First-principles data

crystal & space group & system & theory & remark & result & experiment \\
\hline
MoReS₄ & - & 2D slab, -1.5% biaxial strain in its plane & MACE-MPA-0 (machine-learned potential) & - & E_strained − E_unstrained 8.784 meV/atom; mean normal membrane stress (tension positive) -3.177 N/m & - \\
CdSnSbBi & R3m & - & DFT (PBEsol) & - & average DOS within approximately ±0.2 eV of the Fermi level 0.182 states/eV per atom & - \\
Bi₃V₃N₈ & Pm & +2.4% uniaxial strain along [100] & DFT (PBE) & - & lattice parameter along the a axis 8.223 Å; lattice parameter b 3.317 Å; unit-cell edge length c 9.161 Å; ρ_calc 5.962 g/cm^3; mean nearest-neighbour (NN) spacing 1.919 Å; distance from bismuth to the closest atom in its first coordination shell 2.194 Å & - \\
HfZrN2 & P-6m2 & +0.8% biaxial strain in the (0001) plane & DFT (PBE) & - & lattice parameter along the a axis 3.197 Å; unit-cell edge length c 5.451 Å; ρ_calc 10.25 g/cm^3; mean nearest-neighbour (NN) spacing 2.288 Å; distance from hafnium to the closest atom in its first coordination shell 2.281 Å; maximum distance from Hf to its first-shell neighbors 2.281 Å & - \\
Nb₄AlN₅ & C2/m & -3% biaxial strain in the (100) plane & r2SCAN meta-GGA & - & mean atomic volume 10.1 A^3/atom & - \\
Si₅Ge₇ & P3 & - & PET-OMAD-S (machine-learned potential) & - & mean atomic volume 21.5 A^3/atom & - \\
HfSeTe & P6̄m2 & on the lattice of MoSeTe & r2SCAN meta-GGA & - & average DOS within approximately ±0.2 eV of the Fermi level 0.647 states/eV per atom & - \\
Ga₇Te₁₀ & R32 & at 6 GPa & r2SCAN meta-GGA & - & lattice parameter along the a axis 13.71 Å; unit-cell edge length c 17.29 Å; ρ_calc 6.248 g/cm^3; mean nearest-neighbour (NN) spacing 2.549 Å; distance from tellurium to the closest atom in its first coordination shell 2.528 Å; maximum distance from Te to its first-shell neighbors 2.629 Å & Ga7Te10 (R32) at ambient pressure: a = 14.323, c = 17.855 Å (diffraction) \\
Ti₂MoNbRu₄ & Pmmm & - & PET-MAD-S 1.6 (machine-learned potential) & without LO-TO splitting & ω_max(Γ) 334 cm⁻¹ & - \\
AlBN2 & P3m1 & +4.5% biaxial strain in the (0001) plane, other dimensions held & DFT (PBEsol) & without LO-TO splitting & ω_max(Γ) 987 cm⁻¹ & - \\
CuGaHfTiO₆ & R3 & - & DFT (PBE) & - & mean atomic volume 11.0 A^3/atom & - \\
Y2MnAsO7 & Imma & - & r2SCAN meta-GGA & - & net magnetic moment μ 0.36 μB/atom & - \\
BaPbFeBiO6 & F-43m & spins alternating (111) planes & DFT (PBEsol) & doubtful: the cells may differ in a second way, such as a distortion that only some of them made, so their differences needn't come from the stated change & ρ_calc 8.335 g/cm^3; mean nearest-neighbour (NN) spacing 2.068 Å & - \\
SrSnSe3 & Pnma & - & MACE-MPA-0 (machine-learned potential) & - & mean atomic volume 28.0 A^3/atom & - \\
TaNbC2 & P-6 & - & DFT (PBEsol) & - & ρ_calc 10.37 g/cm^3; mean nearest-neighbour (NN) spacing 2.155 Å; lattice parameter along the a axis 5.246 Å; unit-cell edge length c 6.006 Å; mean C-site bond distance (CN = 5) 2.178 Å & - \\
GeSi₂O₆ & C222 & - & DFT (PBEsol) & doubtful & m_h* (harmonic average over directions) 3.024 m0 & - \\